DFT results

When the Cd2Se3S(001) surface (P21) is calculated with r²SCAN+rVV10, the IP is 5.2 eV.
When the ScAgS2(100) surface (Pnma) is calculated with DFT (r2SCAN), the IP is 6.4 eV.
When the (100) surface of Ag2MgTe2 (Fdd2) is calculated with r²SCAN+rVV10, the IP is 5.5 eV.
We ran DFT (r2SCAN) on the Sn2Zn3Cs2(100) surface (I213) and found that its IP is 2.5 eV.
We ran DFT (r2SCAN) on the ramsdellite titanium dioxide(001) surface (Pnma) and found that its IP is 7.9 eV. Measurements on TiO2 (P42/mnm) find an ionisation energy of 7.36 eV (single crystal, (001) face, photoelectron spectroscopy).
We ran DFT (r2SCAN) on the (001) surface of CaCd2(O2)3 (Pbca) and found that its IP is 4.6 eV.
We ran r²SCAN+rVV10 on the BiKTe2(10-14) surface (R-3m) and found that its IP is 4.8 eV.
When the (110) surface of ZnPo (F-43m) is calculated with r²SCAN+rVV10, the IP is 4.9 eV.
When the SnRb2Te4(001) surface (P21/m) is calculated with r²SCAN+rVV10, the IP is 4.4 eV.
We ran DFT (r2SCAN) on the (010) surface of Sn5TeS4 (Cmc21) and found that its IP is 4.9 eV.
When the (0001) surface of potassium indium tungstate (KInW2O8) (P-3m1) is calculated with DFT (r2SCAN), the IP is 7.1 eV.
When the (100) surface of Cs2TlAsTe3 (P213) is calculated with r²SCAN+rVV10, the IP is 4.2 eV.